## trirutile Fe2TeO6
r2SCAN results
E_form: -1.43 eV atom⁻¹

## (110)-oriented tetragonal TiSn2O4 surface (P42/mbc, tetragonal)
r2SCAN results
surface formation energy: 0.27 J/m^2

## (010)-oriented monoclinic Ba2LaBiO6 surface (C2/m, monoclinic)
r2SCAN+rVV10 results
ionisation energy: 4.55 eV

## tetragonal Ga2GeTe (I-42d, tetragonal)
HSE06 results
computed VBM–CBM gap: 1.03 eV

## orthorhombic Ca5Sb2Te2 (Cmce, orthorhombic)
HSE06 results
E_form: -1.44 eV atom⁻¹

## monoclinic CBrF3 (P21, monoclinic)
r2SCAN+rVV10 results
atomic volume: 16.8 Å³/atom
experimental value: CBrF3 (P21/c): volume 17.63 Å³/atom (2 K, diffraction)

## cubic Y3Al3Cr2O12 (Ia-3d, cubic)
r2SCAN results
volumetric mass density: 4.78 g/cm³
decomposition energy ΔEd (compound minus competing phases): -2 meV/atom
cohesive energy Ec: 6.57 eV atom⁻¹

## monoclinic Sr3P3N7 (P2/c, monoclinic)
r2SCAN results
total magnetic moment per atom: 0.00 μB/atom

## orthorhombic KSr2TaO5 (Immm, orthorhombic)
r2SCAN+rVV10 results
volumetric mass density: 5.60 g/cm³
decomposition energy ΔEd (compound minus competing phases): 8 meV/atom
cohesive energy Ec: 6.06 eV atom⁻¹

## triclinic Sr4SiN4 (P-1, triclinic)
r2SCAN results
total magnetic moment per atom: 0.00 μB/atom

## tetragonal Ba8CaZn7As8F8 (I-4m2, tetragonal)
r2SCANh results
E_form: -2.18 eV atom⁻¹

## orthorhombic PdAl6 (Cmcm, orthorhombic)
r2SCAN results
atomic volume: 16.0 Å³/atom